Computed values

MnGa$_{4}$ in Im$\bar{3}$m, no. 229 by SCAN => lattice constant a 5.539 Å; vs experiment: a = 5.596 Å (cubic PtHg4 type, 300 K, powder X-ray diffraction)
InF$_{3}$ in R$\bar{3}$c, no. 167 by vdW-DF3-opt2 => formation energy -2.60 eV per atom; vs experiment: formation enthalpy -1189 kJ/mol
Hg$_{2}$SO$_{4}$ in P2/c, no. 13 by RPBE => calculated band gap 2.54 eV
BiCu$_{3}$S$_{3}$ in P2$_{1}$2$_{1}$2$_{1}$, no. 19 by B3LYP => calculated least direct gap 2.32 eV; vs experiment: BiCu3S3 (P212121): smallest direct gap 1.18 eV (film, 80 K, optical absorption onset)
ZnTe in F$\bar{4}$3m, no. 216 by r2SCAN+D3 => longitudinal speed of sound 3.88 km/s, transverse speed of sound 2.12 km/s, Debye temperature 229 K; vs experiment: longitudinal speed of sound 3.8 km/s (298 K), Debye temperature 215 K (zinc blende, effective value from Lamb-Mössbauer factor, 67Zn Mössbauer recoil-free fraction)
NZP-type RbTi$_{2}$(PO$_{4}$)$_{3}$ by BLYP => isotropic shear modulus 56.5 GPa, isotropic Young's modulus 145 GPa, isotropic Poisson's ratio 0.283, elastic constant C11 162 GPa, elastic constant C12 64.5 GPa, elastic constant C13 89.9 GPa
BaNiF$_{4}$ in Cmc2$_{1}$, no. 36 by DFT-LDA => static dielectric constant 11.4
OsTe$_{2}$ in Pa$\bar{3}$, no. 205 by MS2 => lattice constant a 6.374 Å; vs experiment: a = 6.397 Å (pyrite)
A15 V$_{3}$Si in Pm$\bar{3}$n, no. 223 by HSE06+D3 => formation energy -0.62 eV per atom; vs experiment: formation enthalpy -150.62 kJ/mol (298 K)
1T-ZrS2 in P-3m1 by HSE06 hybrid DFT => volume 25.6 Å³ per atom
tetragonal BaWO$_{4}$ by DFT (PBEsol) (remark: the highest polar mode's) => TO phonon at Γ 800 cm⁻¹
SrAuSi3 in I4mm by rVV10 => formation energy -0.29 eV per atom
Nb$_{2}$AlC MAX phase by r2SCANh (remark: the same as without the splitting, since it is a metal in r²SCANh) => highest phonon at Γ with LO-TO splitting 644 cm⁻¹
CoTiO3 in R-3 by HSEsol => highest phonon at Γ with LO-TO splitting 784 cm⁻¹
NaCl-type InTe by HSE06+D3 => volume 28.4 Å³ per atom; vs experiment: volume 29.22 Å³/atom (diffraction)
Nb3Br8 in R-3m by HSE06+D3 => calculated band gap 1.12 eV; vs experiment: optical gap 0.37 eV (layer-dimerized low-temperature phase, single crystal, FTIR transmission spectroscopy)